{"formula": "LaAgIn5", "sg": "P4/mmm", "case": "-2.25% biaxial strain in the (001) plane, other dimensions held", "xc": "HSE06", "remark": "doubtful", "density of states N(E) averaged over approximately E_F ± 0.2 eV [states/eV per atom]": 0.327}
{"formula": "RbMgCrI6", "sg": "P312", "xc": "HLE16", "net magnetic moment μ [μB/atom]": 0.3}
{"formula": "Au3AgIn3Sb2", "sg": "C222", "xc": "vdW-DF-cx", "remark": "doubtful: it includes the strain energy of another functional's geometry", "enthalpy of formation [eV atom⁻¹]": 0.0}
{"formula": "Y3CoZn2", "sg": "P4/mmm", "case": "at 3 GPa", "xc": "AM05", "calculated bandgap energy [eV]": 0.0}
{"formula": "Fe7Co2", "sg": "P-3m1", "xc": "SOGGA11", "enthalpy of formation [eV atom⁻¹]": 0.0}
{"formula": "Li", "sg": "Im-3m", "xc": "MACE-MPA-0 (machine-learned potential)", "V/N [Å^3/atom]": 20, "measured": "volume 21.61 Å³/atom (293 K, diffraction)"}
{"formula": "RbKBa2P2", "sg": "P-4m2", "xc": "HSE06", "B_0 [GPa]": 25}
{"formula": "CaPt2AlSn", "sg": "P4/nmm", "xc": "PBEsol", "remark": "without LO-TO splitting", "maximum zone-center phonon frequency (no LO-TO splitting) [1/cm]": 320}
{"formula": "H3GaNF3", "sg": "Aem2", "case": "(010) plane strained biaxially by +2.25%", "xc": "PBEsol", "strain-induced change in total energy [meV atom⁻¹]": 1.410, "direction-averaged in-plane stress σ_ip (positive for tension) [GPa]": 1.619}
{"formula": "SrCaRh2O6", "sg": "C2/m", "xc": "HSE06", "net magnetic moment μ [μB/atom]": 0.2}
{"formula": "SiC2N4", "sg": "Pn-3m", "xc": "PBEsol", "average electron effective mass [m₀]": 1.22}
{"formula": "C3H9Br2IS", "sg": "C2/c", "case": "at 4 GPa", "xc": "r²SCAN", "remark": "without LO-TO splitting", "maximum zone-center phonon frequency (no LO-TO splitting) [1/cm]": 3231}
{"formula": "Mg5SSe4", "sg": "Immm", "xc": "vdW-DF-cx", "V/N [Å^3/atom]": 20}
{"formula": "Zr3Rh2PdAlIn2", "sg": "Amm2", "case": "(001) plane strained biaxially by +2%", "xc": "HSE06", "calculated bandgap energy [eV]": 0.0}
{"formula": "CeZnIn", "sg": "P63/mmc", "xc": "LDA (VWN)", "density of states N(E) averaged over approximately E_F ± 0.2 eV [states/eV per atom]": 2.631, "spin polarization P close to the Fermi level [%]": 57.57, "maximum local spin moment [Bohr magnetons]": 0.554}
{"formula": "fct CoPt", "xc": "LDA", "density of states N(E) averaged over approximately E_F ± 0.2 eV [states/eV per atom]": 1.199, "⟨v_F⟩ [10⁵ m/s]": 3.783, "spin polarization P close to the Fermi level [%]": -46.16, "maximum local spin moment [Bohr magnetons]": 1.669, "measured": "ordered moment 1.7 μB (for Co, on a powder)"}
{"formula": "CsMg3ZnSbAs2", "sg": "Pmm2", "xc": "HSE06", "enthalpy of formation [eV atom⁻¹]": -0.6}
{"formula": "delafossite CuInO2", "sg": "R-3m", "xc": "PBEsol", "a [Å]": 3.310, "c [Å]": 17.31, "density [g/cc]": 6.380, "nearest-neighbor distance averaged over all atoms [Å]": 1.915, "measured": "a = 3.292, c = 17.388 Å (diffraction)"}
{"formula": "Cd3SnS3Te", "sg": "Amm2", "xc": "LDA", "remark": "doubtful: it includes the strain energy of another functional's geometry", "enthalpy of formation [eV atom⁻¹]": -0.4}
{"formula": "TiPdSi2", "sg": "P4/mmm", "xc": "MACE-MPA-0 (machine-learned potential)", "V/N [Å^3/atom]": 14}
{"formula": "C15 TaV2", "sg": "Fd-3m", "xc": "MS-B86bl", "density of states N(E) averaged over approximately E_F ± 0.2 eV [states/eV per atom]": 1.524}
{"formula": "Sc2VAsO8", "sg": "Amm2", "xc": "RS-DDH", "optical absorption threshold at 10 per micron [eV]": 6.118, "589 nm reflectivity [%]": 9.450, "index of refraction at 589 nm": 1.888, "imaginary refractive index (589 nm)": 0.000, "index of refraction at 193 nm": 2.613, "imaginary refractive index (193 nm)": 0.410}
{"formula": "PdSi", "sg": "P63/mmc", "case": "at 3 GPa", "xc": "r²SCAN", "density [g/cc]": 7.266, "nearest-neighbor distance averaged over all atoms [Å]": 2.492, "shortest Pd nearest-neighbor distance [Å]": 2.492, "measured": "PdSi (Pnma) at ambient pressure: density 7.69 g/cm³"}
{"formula": "MgHg5S6", "sg": "C222", "xc": "PET-MAD-S 1.6 (machine-learned potential)", "remark": "without LO-TO splitting", "maximum zone-center phonon frequency (no LO-TO splitting) [1/cm]": 337}
{"formula": "Fe3N2", "sg": "I4/mmm", "case": "spin-restricted", "xc": "PBEsol+SOC", "density of states N(E) averaged over approximately E_F ± 0.4 eV [states/eV per atom]": 1.589}
{"formula": "BaLaTi2O6", "sg": "P4/mmm", "case": "at 5 GPa", "xc": "PBEsol", "V/N [Å^3/atom]": 12}
{"formula": "UPd2Si2", "sg": "I4/mmm", "case": "+3.6% biaxial strain in the (001) plane, other dimensions held", "xc": "LDA", "density of states N(E) averaged over approximately E_F ± 0.4 eV [states/eV per atom]": 1.669, "strain-induced change in total energy [meV atom⁻¹]": 42.63, "direction-averaged in-plane stress σ_ip (positive for tension) [GPa]": 10.53}
{"formula": "Sn3SSeTe", "sg": "Imm2", "xc": "BLYP", "enthalpy of formation [eV atom⁻¹]": -0.4}
{"formula": "Cu2TiSe2Te", "sg": "Imm2", "case": "(001) plane strained biaxially by -1.5%", "xc": "HSE06", "calculated bandgap energy [eV]": 1.2}
{"formula": "CdHfO3", "sg": "I4/mcm", "xc": "optPBE-vdW", "enthalpy of formation [eV atom⁻¹]": -2.7}
{"formula": "C8H8N2S2", "sg": "C2/c", "case": "at 3 GPa", "xc": "r2SCAN+rVV10", "average electron effective mass [m₀]": 1.24}
{"formula": "CrB3", "sg": "R-3m", "xc": "SCAN", "remark": "doubtful: it includes the strain energy of another functional's geometry", "enthalpy of formation [eV atom⁻¹]": -0.2}